Task: estimate the MACE-MPA-0 (machine-learned potential) result for SnSiO4 (No. 31).
Answer: volume 10.2 Å³ per atom

Q: What does PET-OMAD-S (machine-learned potential) give for Si2CSn (No. 25) (at 6 GPa)?
A: The volume is 16.5 Å³ per atom.

Task: estimate the PBE result for Mn2Co3Pt3 (No. 115).
Answer: volume 13.3 Å³ per atom

Q: What does PBE give for ZrSb2 (Fddd)?
A: The volume is 23.5 Å³ per atom.
In experiments on ZrSb2 (Pnnm), the volume is 24.13 Å³/atom (diffraction).

Task: estimate the MACE-MPA-0 (machine-learned potential) result for PtHg (No. 123).
Answer: volume 18.1 Å³ per atom
As measured, it has a volume of 16.88 Å³/atom (diffraction).

Q: What does PBEsol give for beta-SnTe (+1.5% biaxial strain in the (001) plane)?
A: The volume is 32.0 Å³ per atom.
As measured, unstrained SnTe (Fm-3m) has a volume of 31.55 Å³/atom (diffraction).

Task: estimate the MACE-MPA-0+D3(BJ) (machine-learned potential) result for HfZrTi2O8 (No. 6) (-1% uniaxial strain along [001]).
Answer: volume 19.2 Å³ per atom

Q: What does PBEsol+D3 give for In3PAsSb (Imm2)?
A: The volume is 29.1 Å³ per atom.

Q: What does PBEsol give for BaSrHfTiO6 (P4/nmm) (-0.75% biaxial strain in the (001) plane)?
A: The volume is 13.1 Å³ per atom.

Task: estimate the PBEsol result for Ta2Hf3Si (No. 194).
Answer: volume 19.5 Å³ per atom

Q: What does LDA give for MgHgSe2 (R3m) (-2% biaxial strain in the (10-10) plane)?
A: The volume is 26.3 Å³ per atom.

Task: estimate the PBE+D3 result for Al2TeSe (R3m).
Answer: volume 28.4 Å³ per atom

Q: What does LDA give for GeBi2Se2Te2 (No. 160)?
A: The volume is 28.2 Å³ per atom.

Q: What does PBE give for ZrVSiGe (No. 25)?
A: The volume is 16.7 Å³ per atom.

Task: estimate the PBE result for kesterite Cu2ZnSnSe4 (No. 82).
Answer: volume 24.0 Å³ per atom
Measurements on Cu2ZnSnSe4 (I-42m) find a volume of 22.93 Å³/atom (diffraction).

Q: What does r2SCAN give for PbBiGaTe4 (No. 119)?
A: The volume is 34.6 Å³ per atom.